Simulation summary

Task: estimate the PET-OMat-S (machine-learned potential) result for LaRu$_2$FeO$_6$ in R3, no. 146.
Answer: elastic constant C44 48.54 GPa, Poisson's ratio (Hill average) 0.380, longitudinal speed of sound in a polycrystal 5.753 km/s, transverse speed of sound in a polycrystal 2.532 km/s and elastic Debye temperature 373.1 K

Q: What does PBE give for wurtzite MgSe in P63mc?
A: The volume is 26.9 Å³ per atom.

Task: estimate the PBEsol result for L21 MnRh$_2$Sn.
Answer: volume 14.9 Å³ per atom
In experiments on it, the volume is 15.20 Å³/atom (diffraction).

Task: estimate the LDA result for Fe$_2$PtNi$_9$ in P4/mmm, no. 123.
Answer: density of states within about 0.4 eV of the Fermi level 1.147 states/eV per atom, spin polarisation near the Fermi level -40.92 % and largest spin moment on one atom 2.664 μB

Q: What does MACE-MPA-0 (machine-learned potential) give for OsRuB$_4$ in Pmm2, no. 25 (-2% biaxial strain in the (001) plane)?
A: The energy relative to the unstrained cell is 14.63 meV/atom and the mean in-plane stress, positive in tension is -13.89 GPa.

Task: estimate the rigid-ion Morse (force field) result for ordered Ge$_{0.25}$Si$_{0.75}$O$_2$ in P-4, no. 81 (+3% uniaxial strain along [100]).
Answer: volume 18.1 Å³ per atom

Q: What does PBEsol give for double perovskite Ba₂CoMoO₆ (under 10 GPa)?
A: The density of states within about 0.2 eV of the Fermi level is 0.423 states/eV per atom, the spin polarisation near the Fermi level is -87.37 % and the largest spin moment on one atom is 2.583 μB.
Experiment gives Ba2CoMoO6 (Fm-3m) at ambient pressure an ordered moment of 2 μB (for Co, 4 K, neutron diffraction).

Q: What does WC give for CsKAgInCl$_6$ in P4$_2$/mmc, no. 131?
A: The calculated band gap is 0.74 eV.

Task: estimate the GFN1-xTB (tight binding) result for Co$_2$Ni$_2$GeSi$_3$ in Pm, no. 6 (-0.5% biaxial strain in the (001) plane).
Answer: volume 12.9 Å³ per atom

Q: What does r2SCAN+D3(BJ) give for AuSbF$_4$ in Cmmm, no. 65?
A: The electron effective mass is 0.64 electron masses.

Q: What does PBEsol give for an ultrathin sheet of BiPS$_3$?
A: The mean distance to the nearest neighbour is 2.346 Å, the height between the outermost atoms is 4.668 Å, the lattice constant a is 3.648 Å, the lattice constant b is 10.80 Å and the mean distance from the P site to its 3 nearest neighbours is 2.268 Å.

Q: What does HSE06 give for KBiTi$_2$O$_6$ in P4/mmm, no. 123?
A: The calculated smallest direct gap is 3.629 eV.
In the lab, K0.5Bi0.5TiO3 (alloy, P4mm) shows an optical gap of 3.01 eV (ceramic, direct-gap Tauc plot, UV-visible Tauc plot).

Task: estimate the PBEsol result for NbMo$_3$ in R-3m, no. 166 (on the lattice of WMo3).
Answer: mean distance to the nearest neighbour 2.717 Å and mean distance from the Nb site to its 8 nearest neighbours 2.717 Å

Task: estimate the GFN1-xTB (tight binding) result for ordered Ge$_{0.3}$Si$_{0.7}$ in Cm, no. 8 (-1.6% uniaxial strain along [010]).
Answer: calculated smallest direct gap 0.527 eV

Q: What does PBEsol give for ScGaN2 in P4/mmm (+1.6% uniaxial strain along [110], other dimensions held)?
A: The calculated band gap is 0.00 eV.

Task: estimate the SevenNet-l3i5 (machine-learned potential) result for NbVN$_2$ in Pmm2, no. 25 (+1.6% biaxial strain in the (001) plane, other dimensions held).
Answer: energy relative to the unstrained cell 10.10 meV/atom and mean in-plane stress, positive in tension 9.651 GPa

Task: estimate the PET-OMat-S (machine-learned potential) result for HfCoNiSi$_2$ in I-4m2, no. 119 (+1.5% biaxial strain in the (100) plane).
Answer: volume 13.6 Å³ per atom

Q: What does PET-OMat-S+D3(BJ) (machine-learned potential) give for In2GaAsSb2 in P3m1 (at 6 GPa)?
A: The volume is 27.9 Å³ per atom.

Task: estimate the PBE result for NbW in Cmmm (at 12 GPa).
Answer: lattice constant a 3.180 Å, lattice constant b 4.485 Å, lattice constant c 4.532 Å, density 14.22 g/cm³, mean distance to the nearest neighbour 2.749 Å and shortest distance from Nb to its first shell of neighbours 2.749 Å

Task: estimate the PBE+D3(BJ) result for WMoSe2Te2 in P-6m2 (-1.2% biaxial strain in the (0001) plane).
Answer: lattice constant a 3.335 Å, lattice constant c 13.32 Å, density 8.970 g/cm³, mean distance to the nearest neighbour 2.616 Å, shortest distance from Se to its first shell of neighbours 2.545 Å and longest distance from Se to its first shell of neighbours 2.545 Å

Q: What does PBEsol0 give for phenacite-type Ge$_3$N$_4$ (+3% uniaxial strain along [0001], other dimensions held)?
A: The calculated smallest direct gap is 3.937 eV.

Task: estimate the PBE+D3(BJ) result for Li$_2$GeS$_3$ in Cc, no. 9 (+1.12% shear strain between [001] and [010]) (remark: doubtful: it includes the strain energy of another functional's geometry).
Answer: energy relative to the unstrained cell 0.184 meV/atom

Q: What does MACE-MPA-0 (machine-learned potential) give for HfZr3Si3Ge in Pm (remark: without LO-TO splitting)?
A: The highest zone-center phonon is 352 cm⁻¹.

Q: What does GW (G0W0@PBE) give for SrTiO3 in P4mm?
A: The calculated smallest direct gap is 3.767 eV.
In the lab, SrTiO3 (cubic perovskite) shows a smallest direct gap of 3.75 eV (Γ-Γ).

Task: estimate the MACE-MPA-0 (machine-learned potential) result for V$_3$Sb$_2$ in R-3m, no. 166.
Answer: volume 17.9 Å³ per atom

Task: estimate the revPBE result for Fe4AsP in P4mm (-2.4% biaxial strain in the (001) plane).
Answer: density of states within about 0.4 eV of the Fermi level 0.963 states/eV per atom and largest spin moment on one atom 1.731 μB

Q: What does r2SCAN+rVV10 give for HfZrMoN$_3$ in P3m1, no. 156 (remark: doubtful: it includes the strain energy of another functional's geometry)?
A: The formation energy is -1.48 eV per atom.

Task: estimate the revTPSS result for LaFeO$_3$ in Pm-3m, no. 221 (remark: doubtful: it includes the strain energy of another functional's geometry).
Answer: formation energy -2.41 eV per atom
In experiments on LaFeO3 (Pnma), the formation enthalpy is -1374 kJ/mol (298 K).

Q: What does SCAN give for La$_2$FeAlO$_6$ in P4/mmm, no. 123 (remark: doubtful)?
A: The largest spin moment on one atom is 3.892 μB.

Q: What does PBEsol give for NaSr$_2$SiI in P4mm, no. 99?
A: The formation energy is -0.59 eV per atom.

Task: estimate the PBE result for an ultrathin sheet of MoSSe (+3.6% uniaxial strain along a shortest lattice vector, other dimensions held).
Answer: energy relative to the unstrained cell 12.88 meV/atom and uniaxial stress, positive in tension 3.739 N/m

Q: What does PBE+D3(BJ) give for Ga4Te3S in P3m1 (-1% biaxial strain in the (0001) plane)?
A: The energy relative to the unstrained cell is 1.766 meV/atom and the mean in-plane stress, positive in tension is -0.940 GPa.